According to r2SCAN+rVV10, C8H5NiS3Se2 (P2_1) has a V/N of 14.4 Å³ per atom. Experimentally, it has a volume of 14.97 Å³/atom (293 K, diffraction). According to DFT-r2SCAN, Sr2Zn3Sn5 (Ibam) has a V/N of 26.1 Å³ per atom.